Fe3 Mn1 (R-3m) by PET-OMat-S (machine-learned potential) => atomic volume 11 Å^3/atom
YAlS3 (P63/mmc), at 2.5 GPa by DFT-PBEsol => atomic volume 21 Å^3/atom
Ga1 In1 N2 (Cm), -1.5% uniaxial strain along [010] by DFT-PBEsol => atomic volume 13 Å^3/atom
O8 Ti1 V1 W2 (Immm), +1.2% biaxial strain in the (001) plane by DFT-PBE (remark: not the ground state) => atomic volume 11 Å^3/atom
BiIn3O6 (R3), +1% biaxial strain in the (0001) plane by DFT-PBEsol => atomic volume 14 Å^3/atom
Cs2AuYI6 (P4/mmm) by DFT-PBE => atomic volume 48 Å^3/atom
HZO (Pc), at 7.5 GPa by MACE-MPA-0 (machine-learned potential) => atomic volume 11 Å^3/atom
ilmenite-type calcium tin oxide, at 3 GPa by rigid-ion Morse (force field) => atomic volume 13 Å^3/atom; vs experimental value: CaSnO3 (R-3) at ambient pressure: volume 13.29 Å³/atom (diffraction)